First-principles data

crystal	space group	case	theory	remark	V/N [Å³/atom]	experimental value
trigonal CaO2Zn	P3m1, no. 156	-	rigid-ion Morse (force field)	-	15.0	-
SnGe2Te3	I4/mmm	at 4.5 GPa	PET-OMat-S (machine-learned potential)	-	26.6	-
monoclinic As8Hf3Si3	C2, no. 5	-	PBEsol	-	21.5	-
cubic Ge3Sn5	P-43m, no. 215	-	PBEsol	-	30.0	-
VCuCl2F	C2/m	at 3 GPa	r2SCAN	-	16.8	-
tetragonal Ir2NbTa	P4/mmm, no. 123	+1.6% (001) biaxial strain	PBEsol	-	15.9	-
zinc-blende ZnS	F-43m, no. 216	+2% [111] uniaxial strain	Stillinger-Weber (force field)	-	19.9	unstrained ZnS (F-43m): volume = 19.78 Å³/atom (diffraction)
trigonal HfS6Zr2	P-3m1, no. 164	-	PBEsol	-	18.4	-
orthorhombic O8TiVW2	Pmmm, no. 47	-	PBE	doubtful	10.9	-
tetragonal Co2HfSi2	I4/mmm, no. 139	-	PBE	-	13.3	-
orthorhombic AlEu2Zn5	Cmcm, no. 63	-	PBE+U	-	21.8	-
monoclinic GaGeSb3SnTe8	Pm, no. 6	+2.4% [010] uniaxial strain	PBE+D3(BJ)	-	29.1	-
tetragonal GaMnNi2	I4/mmm, no. 139	-3% [100] uniaxial strain	PBEsol	-	11.5	-
NiAs-type beryllium telluride	P63/mmc, no. 194	-	SCAN	-	19.1	-
3C-silicon carbide	-	at 2 GPa	GFN1-xTB (tight binding)	-	11.2	SiC (F-43m) at ambient pressure: volume = 10.35 Å³/atom (diffraction)
GaAl4P5	R3m	-	PBEsol	-	20.4	-
tetragonal BST50 (BaSrTi2O6)	P4/mmm, no. 123	-	PET-OMat-S (machine-learned potential)	-	12.7	-
trigonal C2PdRb2	P-3m1, no. 164	-	LDA	-	24.4	volume = 26.30 Å³/atom (diffraction)
monoclinic AlN6Sc3Y2	C2/m, no. 12	-	LDA	-	11.5	-
trigonal Se4SnTi	P3m1, no. 156	-	LDA	-	22.5	-
trigonal Ge2Pb	P-3m1, no. 164	-	PET-OMAD-S (machine-learned potential)	-	28.6	-
orthorhombic TaTi	Cmmm, no. 65	-1% (010) biaxial strain	PBEsol	-	16.9	-
CuAu-type BiNa	-	at 1.5 GPa	PBE	-	27.9	-
tetragonal tungsten(VI) oxide (WO3)	P4/nmm, no. 129	-	PET-MAD-S 1.6 (machine-learned potential)	-	13.9	volume = 13.83 Å³/atom (diffraction)
orthorhombic CdMn3Zn2	Cmmm, no. 65	-	PBEsol	doubtful	13.9	-
β-quartz silicon dioxide	-	-1% (0001) biaxial strain	PET-OMat-S+D3(BJ) (machine-learned potential)	-	13.7	unstrained SiO2 (P6222): volume = 13.23 Å³/atom (diffraction)
tetragonal HfN5Ti4	I4/m, no. 87	-1.5% (100) biaxial strain	r2SCAN	-	9.8	-
rhombohedral AgAlLi5Sn	R3m, no. 160	-0.8% [0001] uniaxial strain	PET-OMAD-S (machine-learned potential)	-	16.5	-
orthorhombic CuNi2Sn	Ama2, no. 40	+1% (001) biaxial strain	MACE-MPA-0 (machine-learned potential)	-	13.5	unstrained CuNi2Sn (Fm-3m): volume = 13.05 Å³/atom (diffraction)
rhombohedral Al2BaO6Zr	R32, no. 155	at 4 GPa	rigid-ion Morse (force field)	-	10.7	-
cubic KOs2S6	Fd-3m, no. 227	at 2 GPa	PET-OMat-S (machine-learned potential)	-	23.8	-
tetragonal Ge3Pb2Sn	I-4m2, no. 119	-0.75% (001) biaxial strain	PET-MAD-S 1.6 (machine-learned potential)	-	31.0	-